| Compound | Case | Theory | Workfunction [eV] | lab value |
|---|---|---|---|---|
| C40 tantalum disilicide(0001) surface | 10.9 Å slab | vdW-DF2 | 4.16 | TaSi2 (P6422): work function = 4.75 eV |